Relaxed structures from a DFT study of interstitial Pt in Te (P3121)

They can include metastable forms and reference structures, such as a clean host or a free molecule. Learned potentials proposed many of the starting structures, and made any amorphous part.

A periodic cell (PtTe54, charge +2), relaxed in r2SCAN+rVV10 with forces of up to 0.13 eV/Å left:
55
Lattice="-13.4167 0 0 -6.7084 -11.6192 0 -6.7084 3.8731 11.8911" pbc="T T T"
Te -16.256 -4.98 0.013
Te -11.792 -4.963 0.019
Te -7.294 -4.957 0.007
Te -5.063 -1.105 0.025
Pt -16.018 -9.213 0.078
Te -9.532 -8.811 0.064
Te -5.175 -8.738 0.119
Te -9.68 -1.382 0.07
Te -16.768 -7.635 2.015
Te -14.485 -3.866 1.996
Te -10.043 -3.908 2.045
Te -5.496 -3.829 1.963
Te -7.845 -0.111 1.972
Te -12.337 -0.041 1.979
Te -3.261 -0.007 1.999
Te -12.079 -7.67 2.083
Te -7.853 -7.71 2.094
Te -7.281 -2.638 3.799
Te -14.013 -6.745 3.91
Te -16.233 -2.791 3.941
Te -14.06 1.042 3.942
Te -9.594 0.96 3.939
Te -11.827 -2.817 3.961
Te -5.002 1.069 3.953
Te -9.609 -6.697 4.071
Te -18.819 -6.433 4.308
Te -14.05 -8.909 5.897
Te -20.606 -4.866 5.922
Te -9.597 -1.108 5.929
Te -18.446 -1.027 5.94
Te -18.622 -8.751 6.029
Te -11.857 -4.96 5.982
Te -16.197 -4.916 5.975
Te -14.034 -1.072 5.956
Te -22.901 -8.836 6.072
Te -16.648 -7.82 7.883
Te -12.344 -7.812 7.882
Te -18.711 -3.812 7.915
Te -12.226 0.012 7.922
Te -7.757 -0.022 7.923
Te -21.038 -7.758 8.005
Te -14.439 -3.854 7.955
Te -10.097 -3.934 7.968
Te -16.653 0.001 7.951
Te -20.573 -2.744 9.772
Te -18.337 -6.773 9.868
Te -14.053 -6.78 9.877
Te -16.227 -2.816 9.906
Te -11.802 -2.772 9.895
Te -18.473 1.014 9.884
Te -13.986 1.022 9.892
Te -9.526 0.994 9.9
Te -23.073 -6.977 9.981
Te -20.246 -4.892 11.737
Te -7.382 2.712 11.882

A periodic cell (PtTe54), relaxed in r2SCAN+rVV10 with forces of up to 0.18 eV/Å left:
55
Lattice="-13.4167 0 0 -6.7084 -11.6192 0 -6.7084 3.8731 11.8911" pbc="T T T"
Te -9.573 -8.82 0.004
Te -11.775 -4.967 0.01
Te -7.33 -4.918 0.008
Te -2.857 -4.922 0.003
Te -14.053 -1.095 0.025
Te -5.075 -1.059 0.004
Pt -16.114 -10.04 0.769
Te -7.798 -7.751 1.986
Te -12.145 -7.69 2.031
Te -14.49 -3.861 1.993
Te -10.012 -3.87 1.985
Te -5.559 -3.86 1.994
Te -12.282 0.003 2.019
Te -3.275 -0.003 1.984
Te -16.656 -7.64 2.055
Te -7.804 -0.005 2.121
Te -9.55 -6.704 3.936
Te -16.239 -2.831 3.948
Te -11.77 -2.821 3.934
Te -18.51 -6.684 3.998
Te -13.968 -6.684 3.975
Te -7.317 -2.865 3.96
Te -14.036 1.02 3.967
Te -5.02 1.024 3.959
Te -9.584 1.084 4.046
Te -9.613 -8.863 5.895
Te -11.777 -4.937 5.94
Te -18.477 -8.822 5.951
Te -14.028 -8.803 5.97
Te -20.748 -4.975 5.977
Te -16.249 -4.948 5.959
Te -18.496 -1.095 5.952
Te -14.019 -1.068 5.979
Te -9.575 -0.981 6.011
Te -21.182 -7.8 7.823
Te -16.665 -7.737 7.936
Te -12.203 -7.729 7.937
Te -18.912 -3.852 7.896
Te -14.465 -3.868 7.937
Te -9.989 -3.869 7.9
Te -16.702 -0.011 7.926
Te -12.228 0.037 7.957
Te -7.763 0.073 7.957
Te -22.946 -6.743 9.763
Te -11.719 -2.819 9.848
Te -20.65 -2.733 9.821
Te -18.459 -6.726 9.865
Te -14.003 -6.742 9.884
Te -16.242 -2.837 9.876
Te -18.463 0.998 9.887
Te -14.023 1.075 9.898
Te -9.558 1.09 9.912
Te -16.338 2.846 11.849
Te -25.132 -4.968 11.873
Te -20.611 -4.79 11.861

A periodic cell (PtTe54, charge +1, net moment 1 μB), relaxed in r2SCAN+rVV10 with forces of up to 0.12 eV/Å left:
55
Lattice="-13.4167 0 0 -6.7084 -11.6192 0 -6.7084 3.8731 11.8911" pbc="T T T"
Te -16.289 -4.978 0.026
Te -7.319 -4.957 0.022
Te -11.775 -4.946 0.026
Te -5.076 -1.116 0.029
Te -0.676 -1.144 0
Pt -16.017 -9.214 0.07
Te -9.527 -8.81 0.06
Te -5.159 -8.711 0.081
Te -9.64 -1.323 0.05
Te -16.721 -7.626 2.019
Te -14.501 -3.872 1.999
Te -10.01 -3.89 2.041
Te -5.533 -3.858 2.003
Te -7.823 -0.098 1.974
Te -12.325 -0.034 1.978
Te -3.284 -0.019 2.002
Te -12.078 -7.656 2.098
Te -7.81 -7.713 2.086
Te -16.255 -2.832 3.95
Te -7.308 -2.716 3.903
Te -14.053 1.022 3.943
Te -9.568 1 3.922
Te -13.986 -6.705 3.953
Te -11.797 -2.833 3.967
Te -5.029 1.056 3.952
Te -9.576 -6.684 4.052
Te -18.702 -6.559 4.157
Te -14.039 -8.874 5.914
Te -9.588 -1.068 5.933
Te -18.473 -1.041 5.945
Te -22.913 -8.835 6.037
Te -18.566 -8.78 5.969
Te -16.273 -4.964 5.959
Te -11.784 -4.941 6.003
Te -7.316 -4.836 5.99
Te -14.045 -1.085 5.963
Te -21.044 -7.788 7.947
Te -16.654 -7.813 7.884
Te -12.311 -7.799 7.907
Te -14.476 -3.881 7.945
Te -18.845 -3.815 7.903
Te -16.669 -0.004 7.948
Te -12.232 -0.009 7.929
Te -7.759 0.008 7.93
Te -10.013 -3.892 7.989
Te -20.596 -2.697 9.817
Te -23.044 -6.968 9.932
Te -18.367 -6.784 9.863
Te -14.059 -6.774 9.883
Te -16.225 -2.841 9.9
Te -11.802 -2.772 9.876
Te -18.47 1.016 9.89
Te -13.992 1.008 9.894
Te -9.544 1.003 9.903
Te -20.257 -4.856 11.754

A periodic cell (PtTe54, charge +1, net moment 1 μB), relaxed in r2SCAN+rVV10 with forces of up to 0.22 eV/Å left:
55
Lattice="-13.4167 0 0 -6.7084 -11.6192 0 -6.7084 3.8731 11.8911" pbc="T T T"
Te -7.348 -4.966 0.004
Te -13.93 -1.082 0.004
Te -5.082 -1.094 0.001
Te -16.215 -5.1 0.102
Te -12.152 -7.787 1.938
Te -5.547 -3.868 1.936
Te -7.681 -0.027 1.915
Te -16.656 -7.774 1.956
Te -7.721 -7.787 1.952
Te -14.396 -3.919 2.004
Te -9.976 -3.903 1.964
Te -12.184 -0.013 2.006
Te -3.227 -0.045 1.963
Te -9.437 1.113 3.805
Te -9.479 -6.751 3.903
Te -18.436 -6.694 3.867
Te -13.899 -6.739 3.901
Te -16.193 -2.884 3.914
Te -11.76 -2.885 3.907
Te -7.267 -2.84 3.93
Te -14.012 0.996 3.907
Te -4.992 1.004 3.919
Te -14.146 -1.188 5.843
Te -9.523 -0.953 5.833
Te -22.925 -8.856 5.92
Te -18.482 -8.889 5.851
Te -13.903 -8.812 5.91
Te -20.695 -4.977 5.91
Te -16.209 -5.013 5.928
Te -11.752 -4.99 5.928
Te -18.455 -1.081 5.944
Pt -10.207 0.981 7.517
Te -16.679 -7.869 7.891
Te -21.124 -7.792 7.893
Te -12.131 -7.753 7.911
Te -18.909 -3.919 7.887
Te -14.444 -3.929 7.907
Te -9.973 -3.864 7.887
Te -16.665 -0.033 7.917
Te -12.511 -0.188 8.012
Te -7.682 0.103 7.995
Te -22.885 -6.718 9.836
Te -20.652 -2.876 9.846
Te -18.44 -6.76 9.853
Te -13.911 -6.726 9.856
Te -16.198 -2.888 9.864
Te -11.733 -2.923 9.883
Te -18.397 1.013 9.878
Te -14.128 1.083 9.957
Te -9.431 0.996 10.12
Te -20.667 -4.981 11.848
Te -25.168 -5.029 11.869
Te -16.212 -5.008 11.866
Te -18.458 -1.116 11.875
Te -16.24 2.798 11.857

A periodic cell (PtTe54, charge +1, net moment 1 μB), relaxed in r2SCAN+rVV10 with forces of up to 0.11 eV/Å left:
55
Lattice="-13.4167 0 0 -6.7084 -11.6192 0 -6.7084 3.8731 11.8911" pbc="T T T"
Te -14.047 -8.784 0.017
Te -7.459 -5.056 0.033
Te -11.79 -4.954 0.017
Te -9.637 -1.06 0.038
Te -5.272 -1.232 0.094
Te -13.896 -1.031 0.068
Te -16.252 -5.148 0.158
Te -3.349 -0.059 1.914
Te -16.751 -7.758 1.999
Te -7.864 -7.812 1.968
Te -12.222 -7.746 1.972
Te -5.659 -3.979 2.008
Te -14.424 -3.915 2.025
Te -10.031 -3.863 2.012
Te -7.845 0.025 2.017
Te -12.202 0.076 2.078
Te -13.952 -6.695 3.946
Te -18.557 -6.649 3.89
Te -16.199 -2.741 3.905
Te -5.044 1.023 3.921
Te -9.557 -6.724 3.953
Te -7.36 -2.855 3.96
Te -11.774 -2.797 3.965
Te -14.052 1.081 3.98
Te -9.516 1.076 4.015
Te -18.557 -8.771 5.857
Te -13.906 -8.819 5.94
Te -16.235 -4.791 5.893
Te -18.465 -1.094 5.917
Te -22.984 -8.819 5.976
Te -7.354 -4.96 5.963
Te -11.783 -4.922 5.974
Te -9.553 -1.072 5.979
Te -13.923 -0.97 6.063
Te -16.658 -7.695 7.671
Te -7.553 -0.145 7.77
Te -14.468 -3.86 7.937
Te -18.926 -3.837 7.891
Te -16.63 -0.006 7.943
Te -21.177 -7.715 7.964
Te -12.135 -7.727 7.954
Te -9.998 -3.852 7.956
Te -12.246 0.204 8.069
Pt -10.722 2.587 9.709
Te -18.564 -6.688 9.827
Te -22.958 -6.691 9.914
Te -13.935 -6.728 9.882
Te -16.263 -2.873 9.885
Te -20.681 -2.85 9.875
Te -11.745 -2.823 9.911
Te -18.403 1.015 9.887
Te -14.176 1.019 9.961
Te -8.99 0.78 10.061
Te -16.362 -5.033 11.848
Te -11.825 -4.966 11.887

A periodic cell (PtTe54), relaxed in r2SCAN+rVV10 with forces of up to 0.14 eV/Å left:
55
Lattice="-13.4167 0 0 -6.7084 -11.6192 0 -6.7084 3.8731 11.8911" pbc="T T T"
Te -14.041 -8.863 0.02
Te -9.584 -8.828 0.008
Te -16.226 -4.994 0.017
Te -11.775 -4.963 0.011
Te -7.357 -4.958 0.011
Te -9.545 -1.163 0.037
Te -18.501 -8.904 0.053
Te -7.811 -7.616 1.938
Te -12.165 -0.045 1.904
Te -16.676 -7.759 1.986
Te -12.253 -7.768 1.999
Te -14.446 -3.908 2.017
Te -10.021 -3.873 2.015
Te -5.578 -3.83 1.957
Te -3.351 -0.043 1.963
Te -7.857 0 2.06
Te -13.987 1.09 3.721
Te -18.413 -6.485 3.796
Te -9.576 -6.635 3.92
Te -16.252 -2.883 3.928
Te -5.052 1.018 3.939
Te -14.001 -6.737 3.96
Te -11.821 -2.834 3.991
Te -7.344 -2.786 3.96
Te -9.67 0.926 4.05
Pt -12.505 0.95 5.807
Te -9.558 -8.786 5.916
Te -7.337 -4.908 5.942
Te -14.029 -8.849 5.966
Te -11.796 -4.977 5.97
Te -16.222 -4.943 5.968
Te -13.973 -1.177 5.967
Te -9.505 -1.208 6.011
Te -18.468 -1.087 5.952
Te -18.473 -8.258 6.08
Te -12.176 -7.803 7.916
Te -21.254 -7.713 7.94
Te -18.943 -3.878 7.926
Te -16.619 -0.034 7.895
Te -14.45 -3.958 7.978
Te -9.991 -3.945 7.969
Te -7.666 -0.057 7.951
Te -16.508 -7.636 8.069
Te -12.066 -0.102 8.125
Te -22.986 -6.758 9.936
Te -13.935 -6.782 9.913
Te -18.426 -6.665 9.919
Te -11.75 -2.957 9.946
Te -20.7 -2.872 9.901
Te -16.236 -2.874 9.88
Te -18.396 0.99 9.858
Te -13.977 1.034 9.873
Te -9.381 0.995 9.938
Te -20.702 2.699 11.882
Te -11.839 2.8 11.868

A periodic cell (PtTe54), relaxed in r2SCAN+rVV10 with forces of up to 0.11 eV/Å left:
55
Lattice="-13.4167 0 0 -6.7084 -11.6192 0 -6.7084 3.8731 11.8911" pbc="T T T"
Te -5.23 -8.996 0.033
Te -11.629 -4.894 0.039
Te -7.329 -4.897 0.009
Te -14.002 -8.97 0.125
Te -16.472 -5.206 0.101
Te -14.554 -3.97 1.874
Te -12.354 -0.11 1.936
Te -3.278 0.02 1.947
Te -16.854 -7.931 2.012
Te -12.182 -7.755 2.003
Te -7.777 -7.722 1.989
Te -9.933 -3.777 2.041
Te -5.537 -3.823 1.997
Te -7.785 0.023 1.982
Te -18.534 -6.74 3.941
Te -9.517 -6.654 3.941
Te -13.959 -6.583 3.871
Te -16.219 -2.836 3.877
Te -11.802 -2.765 3.927
Te -14.015 0.995 3.929
Te -9.615 1.108 3.869
Te -4.994 1.065 3.93
Te -7.232 -2.768 3.971
Te -22.94 -8.783 5.946
Te -13.997 -8.643 5.871
Te -16.227 -4.94 5.882
Te -18.337 -1.063 5.92
Te -9.585 -1.028 5.857
Te -18.533 -8.834 5.952
Te -20.694 -4.905 5.951
Te -11.679 -4.829 6.019
Te -14.005 -1.091 5.956
Te -7.716 0.106 7.671
Te -18.714 -3.966 7.774
Te -21.156 -7.708 7.929
Te -12.236 -7.727 7.918
Te -16.701 -7.627 7.851
Te -14.38 -3.876 7.922
Te -16.573 0.036 7.921
Te -12.159 0.045 7.941
Te -10.01 -3.711 8.015
Te -9.588 1.148 9.716
Pt -8.487 -1.176 9.76
Te -14.032 -6.767 9.864
Te -22.911 -6.699 9.892
Te -18.45 -6.682 9.857
Te -11.894 -2.893 9.941
Te -16.149 -2.839 9.862
Te -18.381 1.025 9.853
Te -13.963 1.066 9.87
Te -20.197 -3.043 10.012
Te -7.458 2.654 11.809
Te -16.247 -4.93 11.883
Te -16.265 2.785 11.869
Te -11.806 2.845 11.886

A periodic cell (PtTe54, charge +2), relaxed in r2SCAN+rVV10:
55
Lattice="-13.4167 0 0 -6.7084 -11.6192 0 -6.7084 3.8731 11.8911" pbc="T T T"
Te -18.506 -8.881 0.022
Te -14.084 -8.85 0.006
Te -16.317 -5.083 0.013
Te -7.312 -4.987 0.001
Te -9.575 -1.086 0.01
Te -9.75 -8.436 0.113
Te -3.481 -0.244 1.908
Te -16.745 -7.771 2.008
Te -12.346 -7.718 2.009
Te -14.51 -3.992 1.999
Te -9.971 -3.882 1.96
Te -5.529 -3.894 1.99
Te -12.11 -0.032 2.023
Te -7.783 -0.019 1.989
Te -7.735 -7.64 2.071
Te -9.551 -6.508 3.932
Te -11.75 -2.844 3.929
Te -7.306 -2.818 3.93
Te -13.955 0.929 3.931
Te -9.535 1.023 3.948
Te -5.147 1.134 3.895
Te -18.526 -6.736 3.958
Te -14.066 -6.728 3.995
Te -16.228 -2.993 3.997
Te -13.939 -8.933 5.856
Te -11.76 -4.938 5.921
Te -13.973 -1.145 5.934
Te -5.117 -1.049 5.855
Te -18.524 -8.893 5.984
Te -9.586 -8.697 5.977
Te -16.31 -5.025 6.001
Te -20.718 -4.912 5.971
Te -9.552 -1.128 5.958
Te -11.887 -7.95 7.599
Te -16.638 -0.074 7.809
Te -14.431 -3.943 7.938
Te -9.946 -3.89 7.933
Te -18.943 -3.844 7.935
Te -12.173 -0.07 7.929
Te -7.735 -0.082 7.929
Te -16.784 -7.837 7.971
Te -21.055 -7.687 8.032
Te -16.179 -2.703 9.767
Te -18.375 0.964 9.77
Te -14.005 0.951 9.841
Te -18.596 -6.829 9.89
Te -13.796 -6.76 9.923
Te -22.917 -6.702 9.904
Te -11.741 -2.904 9.882
Te -20.728 -2.85 9.883
Te -9.503 0.905 9.905
Pt -15.555 -6.926 11.845
Te -18.488 -1.053 11.843
Te -12.018 2.557 11.828
Te -20.57 2.7 11.835

A periodic cell (PtTe54, charge +1, net moment 1 μB), relaxed in r2SCAN+rVV10:
55
Lattice="-13.4167 0 0 -6.7084 -11.6192 0 -6.7084 3.8731 11.8911" pbc="T T T"
Te -18.432 -8.772 0.012
Te -11.816 -4.936 0.043
Te -2.876 -4.902 0.016
Te -13.988 -1.148 0.003
Te -9.57 -1.045 0.042
Te -14.025 -8.768 0.061
Te -9.509 -8.849 0.062
Te -7.617 -7.675 1.874
Te -12.07 -0.116 1.885
Te -16.639 -7.675 2.02
Te -12.226 -7.737 2.05
Te -14.5 -3.882 2.018
Te -9.985 -3.828 1.985
Te -5.545 -3.788 1.983
Te -3.406 -0.085 1.988
Te -7.772 0.043 2.039
Te -14.096 0.415 3.841
Te -18.426 -6.539 3.913
Te -14.017 -6.715 3.982
Te -9.422 -6.666 3.972
Te -16.292 -2.908 3.987
Te -11.756 -2.875 3.959
Te -7.332 -2.794 3.95
Te -9.587 1.044 3.972
Te -5.085 0.971 3.997
Pt -21.29 -8.754 4.263
Te -18.756 -8.703 5.821
Te -7.393 -4.917 5.942
Te -14.095 -8.843 5.98
Te -16.343 -5.035 5.986
Te -11.821 -4.943 5.985
Te -5.186 -1.175 5.983
Te -9.612 -1.08 5.97
Te -14.057 -1.381 6.133
Te -22.959 -8.915 6.231
Te -16.825 -7.755 7.886
Te -10.024 -3.856 7.946
Te -12.282 0.01 7.916
Te -7.827 0.016 7.949
Te -12.325 -7.761 7.958
Te -19.008 -3.851 7.962
Te -14.522 -3.939 8.009
Te -16.787 -0.159 7.994
Te -21.155 -7.675 8.065
Te -18.487 -6.652 9.876
Te -16.288 -2.862 9.929
Te -20.74 -2.788 9.923
Te -11.77 -2.782 9.9
Te -18.525 1.006 9.915
Te -14.056 1.072 9.855
Te -9.58 1.087 9.89
Te -14.03 -6.743 9.952
Te -22.991 -6.64 9.967
Te -14.045 -0.968 11.86
Te -11.894 2.816 11.869

A periodic cell (PtTe54, charge +1, net moment 1 μB), relaxed in r2SCAN+rVV10:
55
Lattice="-13.4167 0 0 -6.7084 -11.6192 0 -6.7084 3.8731 11.8911" pbc="T T T"
Te -14.008 -8.9 0.008
Te -16.237 -5.018 0.03
Te -11.799 -4.995 0.001
Te -16.611 -7.811 1.873
Te -7.821 -7.777 1.942
Te -5.543 -3.767 1.927
Te -3.301 0.04 1.942
Te -12.293 -7.753 2.024
Te -14.409 -3.882 1.964
Te -10.002 -3.904 1.98
Te -12.197 -0.04 1.984
Te -7.776 -0.024 1.969
Te -18.417 -6.657 3.708
Te -16.155 -2.599 3.77
Te -9.522 -6.72 3.918
Te -11.748 -2.853 3.941
Te -7.32 -2.776 3.9
Te -14.006 0.986 3.898
Te -5.079 1.081 3.948
Te -14.108 -6.817 4.002
Te -9.573 1.01 3.981
Pt -16.918 -6.797 5.787
Te -18.426 -8.9 5.887
Te -22.948 -8.849 5.925
Te -11.781 -4.971 5.94
Te -7.311 -4.919 5.886
Te -13.97 -1.064 5.939
Te -5.092 -1.041 5.928
Te -13.948 -8.954 5.972
Te -9.548 -1.127 5.95
Te -16.223 -4.374 6.061
Te -21.12 -7.794 7.857
Te -12.121 -7.807 7.918
Te -9.926 -3.935 7.877
Te -19.003 -3.845 7.918
Te -12.177 -0.067 7.935
Te -7.739 -0.069 7.936
Te -16.7 -0.012 7.911
Te -16.503 -7.837 8.109
Te -14.259 -3.752 8.056
Te -13.971 1 9.85
Te -22.875 -6.773 9.853
Te -18.398 -6.692 9.875
Te -13.848 -6.748 9.902
Te -20.733 -2.877 9.911
Te -11.677 -2.883 9.871
Te -16.179 -2.78 9.906
Te -9.498 0.913 9.928
Te -18.459 1.001 9.884
Te -25.134 -5.042 11.833
Te -16.292 -4.944 11.85
Te -14.033 -1.074 11.876
Te -20.684 2.745 11.884
Te -16.243 2.748 11.882
Te -11.816 2.82 11.89

A periodic cell (PtTe54), relaxed in r2SCAN+rVV10:
55
Lattice="-13.4167 0 0 -6.7084 -11.6192 0 -6.7084 3.8731 11.8911" pbc="T T T"
Te -18.463 -8.837 0.004
Te -16.245 -5.012 0.022
Te -5.197 -1.119 0.021
Te -12.248 -7.803 1.942
Te -7.859 -7.801 1.928
Te -14.448 -3.817 1.939
Te -5.643 -3.748 1.917
Te -16.696 -7.68 1.985
Te -10.028 -3.879 1.96
Te -12.255 0.004 1.995
Te -3.381 0.016 1.956
Te -7.839 0.065 1.997
Te -18.627 -6.574 3.729
Te -16.225 -2.646 3.799
Te -13.923 -6.723 3.932
Te -9.57 -6.732 3.907
Te -11.765 -2.841 3.928
Te -7.395 -2.742 3.899
Te -14.078 0.997 3.903
Te -5.127 1.07 3.947
Te -9.6 1.13 3.971
Te -15.803 -4.667 5.833
Te -22.979 -8.834 5.935
Te -11.737 -4.937 5.946
Te -7.429 -4.918 5.894
Te -14.027 -1.061 5.948
Te -5.109 -1.069 5.923
Te -9.572 -1.028 5.94
Te -18.605 -8.887 5.965
Te -13.99 -8.78 5.981
Pt -17.472 -6.572 6.021
Te -21.138 -7.791 7.882
Te -12.145 -7.736 7.944
Te -18.982 -3.973 7.851
Te -9.911 -3.883 7.899
Te -16.731 -0.005 7.903
Te -7.763 -0.001 7.919
Te -12.256 -0.064 7.958
Te -16.692 -7.766 8.142
Te -14.294 -3.719 8.073
Te -22.926 -6.713 9.848
Te -20.665 -2.895 9.829
Te -18.566 -6.719 9.948
Te -13.869 -6.676 9.921
Te -11.704 -2.866 9.898
Te -16.247 -2.813 9.876
Te -9.519 0.941 9.905
Te -18.479 1.02 9.87
Te -14.05 1.025 9.853
Te -16.323 -4.981 11.839
Te -20.805 -4.997 11.879
Te -18.522 -1.105 11.873
Te -14.104 -1.076 11.87
Te -20.718 2.799 11.882
Te -16.29 2.822 11.883

A periodic cell (PtTe54), relaxed in r2SCAN+rVV10:
55
Lattice="-13.4167 0 0 -6.7084 -11.6192 0 -6.7084 3.8731 11.8911" pbc="T T T"
Te -5.132 -8.785 0.041
Te -7.281 -4.891 0.015
Te -2.868 -4.793 0.019
Te -9.494 -1.112 0.042
Te -13.981 -1.047 0.015
Te -11.666 -4.886 0.062
Te -12.24 -7.758 1.955
Te -7.762 -7.781 1.984
Te -16.681 -7.749 1.954
Te -5.449 -3.853 1.962
Te -14.438 -3.82 1.977
Te -12.181 0.004 1.994
Te -7.714 0.031 2.006
Te -3.285 0.027 1.975
Te -9.925 -3.873 2.07
Te -9.642 -6.875 3.889
Te -18.407 -6.715 3.911
Te -14.015 -6.745 3.887
Te -7.24 -2.841 3.882
Te -13.965 1.02 3.932
Te -11.736 -2.863 3.981
Te -16.202 -2.812 3.951
Te -9.488 0.924 4.01
Te -5.043 0.997 3.952
Te -7.391 -5.042 5.721
Te -12.01 -5.077 5.843
Te -23.023 -8.948 5.93
Te -18.488 -8.791 5.939
Te -16.221 -4.933 5.948
Te -14.069 -8.884 5.955
Te -18.468 -1.137 5.997
Te -14.009 -1.086 5.951
Te -9.367 -1.169 6.084
Pt -8.002 -3.509 7.687
Te -21.239 -7.771 7.887
Te -12.275 -7.8 7.918
Te -16.726 -7.686 7.916
Te -14.456 -3.868 7.937
Te -16.663 0.001 7.946
Te -12.226 -0.001 7.923
Te -18.864 -3.74 7.952
Te -7.675 0.155 7.993
Te -10.434 -4.161 8.072
Te -18.499 -6.577 9.828
Te -22.991 -6.813 9.886
Te -13.995 -6.702 9.881
Te -16.161 -2.806 9.905
Te -18.4 1.069 9.908
Te -13.984 1.084 9.858
Te -9.533 1.185 9.887
Te -11.954 -2.74 9.998
Te -20.659 -2.563 9.997
Te -20.748 -4.833 11.823
Te -16.237 -4.953 11.874
Te -11.786 2.916 11.863

A periodic cell (PtTe117, charge +2), relaxed in r2SCAN+rVV10 with forces of up to 0.11 eV/Å left:
118
Lattice="11.1806 11.6192 5.9455 -11.1806 11.6192 -5.9455 -6.7084 11.6192 11.8911" pbc="T T T"
Te -9.995 11.662 -3.975
Te -5.042 8.782 -1.975
Te -7.238 12.658 -2.03
Te -5.055 16.532 -1.988
Te -9.869 16.736 -1.623
Te -5.063 6.704 0.011
Te -0.604 6.755 -0.01
Te -7.28 10.616 -0.024
Te -2.831 10.564 0.009
Te -5.058 14.446 0.003
Te -0.595 14.45 0.017
Te -7.268 18.331 0.013
Te -2.834 18.342 0.003
Te -11.77 18.364 -0.001
Te -0.575 22.206 -0.004
Te -9.607 14.531 0.103
Te 3.362 4.142 1.952
Te -3.293 7.767 1.987
Te 1.174 7.794 1.966
Te -5.51 11.639 1.98
Te -1.033 11.608 1.997
Te 3.429 11.612 1.992
Te -12.257 15.502 2.015
Te -7.742 15.506 2.031
Te -3.282 15.491 1.978
Te 1.179 15.49 1.993
Te -5.445 19.341 1.966
Te 3.453 19.332 2.02
Te -14.456 19.364 1.99
Te -9.896 19.357 2.013
Te -1.046 19.365 1.99
Te -3.25 23.224 1.971
Te -1.182 3.932 2.065
Te -0.61 8.902 3.895
Te -7.272 20.366 3.944
Te -5.049 24.28 3.937
Te -2.958 4.981 4.024
Te -5.061 8.832 3.965
Te 3.893 8.785 3.965
Te -7.308 12.67 3.959
Te -2.817 12.691 3.985
Te 1.64 12.682 3.963
Te 6.135 12.651 3.959
Te -9.538 16.523 4.011
Te -5.063 16.538 3.963
Te 3.87 16.511 3.985
Te -0.618 16.55 3.965
Te -11.73 20.346 3.98
Te -2.831 20.405 3.972
Te 1.642 20.444 3.957
Te -0.598 24.309 3.95
Te 6.168 10.561 5.93
Te -2.848 18.322 5.945
Te 1.647 18.367 5.936
Te -5.05 22.218 5.931
Te -0.568 22.228 5.923
Te 1.636 10.598 5.967
Te -2.743 10.658 5.994
Te -9.546 14.432 5.978
Te 3.883 14.422 5.963
Te -5.069 14.463 5.957
Te -0.584 14.488 5.95
Te 8.336 14.467 5.969
Te -11.747 18.285 5.973
Te -7.29 18.311 5.956
Te -13.945 22.011 6.039
Te -9.486 22.163 5.958
Te -7.261 26.107 5.953
Te -2.868 26.1 5.976
Te 3.54 11.539 7.874
Te -5.578 11.604 7.896
Te -0.872 11.645 7.922
Te -7.772 15.503 7.948
Te -3.334 15.511 7.95
Te 1.256 15.537 7.86
Te 5.647 15.489 7.932
Te -9.95 19.353 7.934
Te -5.51 19.421 7.91
Te -1.05 19.367 7.918
Te 3.432 19.403 7.912
Te -12.149 23.164 7.943
Te -7.716 23.239 7.936
Te -3.273 23.269 7.911
Te 1.215 23.258 7.912
Te -5.506 27.142 7.94
Te -9.837 27.209 8.037
Te -5.124 16.72 9.818
Te -0.494 16.676 9.809
Te 1.781 12.581 9.862
Te -7.313 12.667 9.903
Te -9.56 16.549 9.927
Te 3.884 16.561 9.904
Te -7.307 20.449 9.898
Te -2.823 20.466 9.897
Te 1.636 20.454 9.885
Te -9.51 24.264 9.918
Te -5.054 24.297 9.898
Te -0.592 24.29 9.898
Te -7.321 28.181 9.922
Te -5.052 32.049 9.948
Te -2.906 12.46 9.967
Te -2.857 28.16 9.956
Te -0.131 14.519 11.721
Pt -2.646 14.222 11.832
Te -5.196 14.714 11.933
Te -2.843 18.392 11.881
Te 1.66 18.388 11.881
Te 6.104 18.37 11.904
Te -5.055 22.215 11.887
Te -0.612 22.205 11.877
Te 3.85 22.185 11.867
Te -2.831 26.059 11.915
Te -5.053 29.965 11.908
Te -1.037 19.388 13.86
Te 3.428 19.393 13.877
Te 1.193 23.222 13.861
Te -1.047 27.094 13.893
Te 1.634 20.428 15.857
